When potassium bismuth hafnium oxide (KBiHf2O6) in P4/mmm is calculated with DFT-PBEsol, the electron effective mass m* is 0.43 m_0.
When Pt is calculated with DFT-PBE, the volume per atom is 16 Å^3/atom. When it is measured, the volume is 15.09 Å³/atom (diffraction).
We ran DFT-PBEsol on copper gallium aluminum oxide (Cu2GaAlO4) in P-3m1 (+0.5% uniaxial strain along [11-20]) and found that its average lateral strain is -0.097 %.
We ran DFT-PBEsol on sudburyite (PdSb) (at 4 GPa) and found that its lattice constant a is 4.043 Å, its unit-cell parameter c is 5.519 Å, its crystallographic density D_x is 9.699 g/cm³, its average distance from each atom to its closest neighbor is 2.712 Å, its minimum distance from Pd to its nearest neighbors is 2.712 Å and its maximum first-shell bond length around palladium is 2.760 Å. In experiments on PdSb (sudburyite, P63/mmc) at ambient pressure, a = 4.083, c = 5.602 Å and the density is 9.41 g/cm³ (calculated from X-ray cell).
When tantalum niobium molybdenum carbide (Ta2NbMoC2) in P3m1 is calculated with DFT-PBEsol, the density of states within about 0.2 eV of the Fermi energy is 0.339 states/eV per atom.
When TiZrO4 in Cmmm is calculated with hybrid DFT (HSE06), the theoretical E_gap is 3.6 eV. As measured, TiZrO4 (alloy, Pbcn) has a band gap of 3.65 eV (diffuse reflectance at room temperature).
When scandium aluminum oxide (Sc3AlO6) in R3 (on the lattice of In3AlO6) is calculated with DFT (LDA), the theoretical E_gap is 4.0 eV.
We ran SevenNet-l3i5 (machine-learned potential) on the Mn-Al-Pb compound MnAlPb in P4/nmm and found that its incompressibility is 38 GPa.